First-principles data

RuFeCS (Pmn21) by DFT (PBEsol) => average volume per atom 10.7 Å3/atom
In2BAs3 (P3m1), uniaxial strain ε = +1% along [0001] by DFT (r2SCAN) => near-Fermi-level density of states (DOS, window half-width ≈ 0.2 eV) 0.049 states/eV per atom
InGaN2 (Pmn21) by HSE06@PBE => calculated E_gap 1.27 eV; vs experiment: In0.5Ga0.5N (alloy, wurtzite, P63mc): band gap 1.75 eV (film, 295 K, optical absorption)
BaB6 (Pm-3m), (110) in-plane biaxial strain of -1.2% by PBE+D3(BJ) (remark: without LO-TO splitting) => highest Γ-point phonon frequency 1151 cm^-1
NaLaPb2O6 (Amm2) by vdW-DF-cx => average volume per atom 15.5 Å3/atom
Hf3Nb5C2N6 (Amm2), (001) in-plane biaxial strain of +1% by DFT (r2SCAN) => average volume per atom 11.4 Å3/atom
MoSn2S6 (C2/m) by rev-vdW-DF2 => average volume per atom 21.4 Å3/atom
CdMnSSe (Cm) by HSEsol => net magnetization 0.00 Bohr magnetons per atom
ScBP2 (Amm2), in the unit cell of ScBAs2 by TPSS => near-Fermi-level density of states (DOS, window half-width ≈ 0.4 eV) 0.252 states/eV per atom
Hf5CuSn3 (P63/mcm), (0001) in-plane biaxial strain of -1% by DFT (r2SCAN) => near-Fermi-level density of states (DOS, window half-width ≈ 0.4 eV) 0.670 states/eV per atom, strain energy 3.699 meV atom⁻¹, mean in-plane stress (negative in compression) -3.052 GPa
SbFeO2F2 (C2/c), under 2 GPa by HSE03 => calculated E_gap 2.04 eV
Sn2PO4Cl (Ama2), (001) in-plane biaxial strain of -1.6% by DFT (PBEsol) => calculated E_gap 2.38 eV
ZrGeO4 (P21/m) by DFT (PBEsol) (remark: doubtful) => CBM effective mass 1.11 m_e
PbSe, sheet, +1% uniaxial strain in its plane, at right angles to a shortest lattice vector, other dimensions held by DFT (PBEsol) => ionization potential 4.45 eV
WSe3 (Pm-3m) by PET-MAD-S 1.6 (machine-learned potential) (remark: without LO-TO splitting) => highest Γ-point phonon frequency 233 cm^-1
VSSe, 2D slab by DFT (PBE) => largest local magnetic moment (spin contribution) 0.958 Bohr magnetons